Simulation summary

When MgCdHgZnTe<sub>4</sub> [No. 6] is calculated with r²SCAN, the V/N is 33.2 A^3/atom.

We ran rev-vdW-DF2 on GeSiC2 [P-6m2] (at 3 GPa) and found that its V/N is 13.8 A^3/atom.

We ran LDA on Ti2NiAg [P4mm] and found that its V/N is 14.3 A^3/atom.

We ran vdW-DF3-opt1 on 3R-ScCuO<sub>2</sub> and found that its V/N is 12.6 A^3/atom. Measurements on it find a volume of 12.75 Å³/atom (diffraction).

When zinc-blende GaAs ([111] axis strained uniaxially by +2.4%) is calculated with GGA-PBEsol, the V/N is 23.0 A^3/atom. Measurements on unstrained GaAs (F-43m) find a volume of 22.59 Å³/atom (diffraction).

When hafnium zirconium nitride (HfZr<sub>2</sub>N) [No. 5] ([100] axis strained uniaxially by -0.5%) is calculated with MACE-MPA-0 (machine-learned potential), the V/N is 17.9 A^3/atom.

When intermetallic SrIn<sub>5</sub> [No. 191] is calculated with HSE, the V/N is 28.0 A^3/atom.

We ran SevenNet-0 (machine-learned potential) on Cs<sub>2</sub>Ag<sub>2</sub>SeTe [No. 99] and found that its V/N is 34.6 A^3/atom.